According to BEEF-vdW, Hf₃Pb (Cmcm, orthorhombic) (remark: doubtful) has a cell volume per atom of 22.5 A^3/atom.

At the DFT (PBEsol) level, Y₂GaAl₄Si (Amm2, orthorhombic) shows a cell volume per atom of 18.5 A^3/atom.

According to PET-OMat-S (machine-learned potential), Y₂Ag₂MgGa₂ (P1̄, triclinic) (C2/m ordering) has a cell volume per atom of 21.4 A^3/atom.

At the HSE06+D3 level, C₆H₁₄Te₅ (C2, monoclinic) (external pressure of 3 GPa) shows a cell volume per atom of 12.3 A^3/atom.

At the DFT (PBEsol) level, PbCdSTe (R3m, rhombohedral) shows a cell volume per atom of 33.8 A^3/atom.

At the PET-OMAD-S (machine-learned potential) level, ZrW₃ (Immm, orthorhombic) shows a cell volume per atom of 16.8 A^3/atom.

At the DFT (PBEsol) level, Ag₂GaO₄ (I4₁/a, tetragonal) shows a cell volume per atom of 11.3 A^3/atom.

According to DFT (r2SCAN), pyrite iridium diselenide has a cell volume per atom of 18.5 A^3/atom. Measurements on IrSe2 (Pnma) find a volume of 19.35 Å³/atom (diffraction).

At the DFT (r2SCAN) level, Ti₂Ni (I4/mcm, tetragonal) shows a cell volume per atom of 14.7 A^3/atom. When Ti2Ni (Fd-3m) is measured, the volume is 15.11 Å³/atom (diffraction).

According to DFT (r2SCAN), MoIrSi (Pnma) has a cell volume per atom of 14.1 A^3/atom.

According to DFT (r2SCAN), MgPb3Se2Te2 (R3m) has a cell volume per atom of 29.9 A^3/atom.

At the DFT (PBEsol) level, Ti4N3 (I4/mmm) (at 2.5 GPa) shows a cell volume per atom of 10.5 A^3/atom.